{"formula": "VMn3Te8", "sg": "R-3m, No. 166", "case": "free-standing 2D crystal, layer number N = 1", "xc": "rVV10", "density of states within about 0.2 eV of the Fermi level [states/eV per atom]": 0.551, "spin polarisation near the Fermi level [%]": 35.31, "largest spin moment on one atom [μB]": 3.046}
{"formula": "Ca2Ru3O8", "sg": "C2/m, No. 12", "xc": "DFT (r2SCAN)", "shortest distance between two atoms [Å]": 1.940}
{"formula": "Na2TiTeO6", "sg": "R3", "xc": "DFT (r2SCAN)", "lattice constant a [Å]": 5.224, "lattice constant c [Å]": 15.69}
{"formula": "barium metaniobate (BaNb2O6)", "sg": "C2/m, No. 12", "case": "neutral Cu interstitial, periodic cell with 27 atoms", "lab value": "undoped BaNb2O6 (C2221): band gap = 3.77 eV (powder, diffuse reflectance)", "xc": "r2SCAN+D3(BJ)", "calculated widest gap near the Fermi level [eV]": 1.617, "calculated gap between filled and empty levels [eV]": 0.114}
{"formula": "OII-hafnium oxide", "case": "Co at the Hf position, with 25% cobalt", "xc": "DD-r2SCANH", "net spin moment of the cell [μB]": 1, "largest spin moment on one atom [μB]": 1.564}
{"formula": "CoNi4Cu5", "sg": "C2/m", "case": "(100) surface, 12.4 Å film", "xc": "DFT (r2SCAN)", "mean distance to the nearest neighbour [Å]": 2.421, "distance between the film's outermost nuclei [Å]": 11.08, "shortest distance between two atoms [Å]": 2.320}
{"formula": "LuPtSn(10-10) surface", "sg": "P-62m, No. 189", "case": "6.4 Å thick film", "xc": "r2SCAN+SOC", "work function [eV]": 3.61}
{"formula": "alpha-HGaO2", "sg": "Pnma", "lab value": "volume = 8.22 Å³/atom (293 K, diffraction)", "xc": "SevenNet-0 (machine-learned potential)", "volume [Å³/atom]": 8.5}